Calculated properties

PBE gives a sheet of AuBr (+1% in-plane biaxial strain) a ⟨dNN⟩ of 2.483 angstrom, a thickness between the outermost atoms of 3.948 angstrom, a shortest Br–X distance (X in the first shell) of 2.483 angstrom and a first-shell Br bond distance (max.) of 2.483 angstrom.
Measurements on unstrained BN (hexagonal (hBN), P63/mmc) find an optical gap of 5.9 eV (electron energy loss spectroscopy). GW (G0W0 from PBE) predicts that h-BN [P63/mmc] (-1.2% biaxial strain in the (0001) plane) has a calculated band gap Eg of 5.29 eV.
r2SCAN gives MoPtS₄ [P6̄m2, no. 187] an electronic density of states near the Fermi level (within about 0.2 eV) of 0.488 states/eV per atom.
PBEsol predicts that Ba₂TiO₄ [I4/mmm, no. 139] has a lowest zone-center optical phonon frequency (negative if imaginary) of -88.21 cm^-1 and an average high-frequency dielectric constant of 5.274.
PBE predicts that a sheet of PbTiBr₆ has an electron affinity χ of 5.08 eV.
vdW-DF2 predicts that InAlO3 [Cm] has a calculated band gap Eg of 1.45 eV.
Measurements on unstrained SnO2 (rutile, P42/mnm) find a band gap of 3.5 eV. PBE0@PBE gives tetragonal rutile SnO₂ (uniaxial strain ε = +1.5% along [001]) a calculated smallest valence-to-conduction band gap at the same k-point of 3.367 eV.
r2SCAN+rVV10 gives Sr2SO [P4/mmm] a volume of 22.8 Å3/atom.
HSE06@PBE predicts that HfZr₂O₆ [I4/mmm, no. 139] (at p = 6 GPa) has a calculated band gap Eg of 5.43 eV.
PBE predicts that CoNiTe₂ [P3̄m1, no. 164] (uniaxial strain ε = -1% along [0001]) has a calculated band gap Eg of 0.00 eV.
PET-MAD-S 1.6 (machine-learned potential) gives CaPbZr2S6 [Pmm2] a lowest zone-center optical phonon frequency (negative if imaginary) of 19.29 cm^-1.
PET-OMAD-S (machine-learned potential) gives Ge₂SiN₄ [Pm, no. 6] (under uniaxial strain of +2% in the [010] direction, other dimensions fixed) an E(ε) − E(0) of 5.938 meV per atom and a uniaxial stress (tension positive) of 8.067 GPa.
PET-MAD-S 1.6+D3(BJ) (machine-learned potential) gives a sheet of GaTe (+2% uniaxial strain in its plane, at right angles to a shortest lattice vector) a lowest zone-center optical phonon frequency (negative if imaginary) of 44.63 cm^-1.
r2SCAN gives Mg3Sn [Pm-3m] a bulk modulus B0 of 49 GPa.
PBEsol gives Fe₈CuNi₃ [P3̄m1, no. 164] an electronic density of states near the Fermi level (within about 0.4 eV) of 1.126 states/eV per atom, a spin polarization around the Fermi energy of -32.14 % and a maximum local spin moment of 2.460 μ_B.
In the lab, MoS2 (R3m) at ambient pressure shows a volume of 17.73 Å³/atom (diffraction). GFN1-xTB (tight binding) predicts that rhombohedral MoS₂ (at p = 2 GPa) (remark: doubtful: it relaxed to a cell whose proportions differ from the given one's by over 8%) has a volume of 17.2 Å3/atom.
rev-vdW-DF2 predicts that HfPdSe4 [P2/m] has a formation energy per atom of -0.77 eV/atom.
SCAN gives a sheet of Sb₂Se₂Te (remark: doubtful) a valence band maximum below the vacuum level of 5.19 eV.
LDA predicts that BaPbPI [Pmm2, no. 25] has a volume of 44.3 Å3/atom.
MACE-MPA-0 (machine-learned potential) gives AgAlAs₂P₂ [C2, no. 5] (at p = 1 GPa) a volume of 21.1 Å3/atom.
In experiments on CrSb (P63/mmc), the ordered moment is 2.7 μB (for Cr, 298 K, neutron diffraction). PBE predicts that NiAs-type CrSb has an electronic density of states near the Fermi level (within about 0.2 eV) of 0.560 states/eV per atom, an avg. Fermi velocity vF of 4.642 10⁵ m/s, a spin polarization around the Fermi energy of 24.63 % and a maximum local spin moment of 2.644 μ_B.
PBE gives Ta₂NbAsO₁₀ [Amm2, no. 38] (+1.5% biaxial strain parallel to (001)) an E(ε) − E(0) of 3.847 meV per atom and a mean in-plane stress σ∥ (positive = tensile) of 2.475 GPa.
MACE-MPA-0 (machine-learned potential) predicts that YScNb₂O₈ [P2, no. 3] (+1.5% biaxial strain parallel to (001)) has a volume of 12.9 Å3/atom.
PBE gives HoCoCrSi₂ [Ibam, no. 72] a formation energy per atom of -0.48 eV/atom.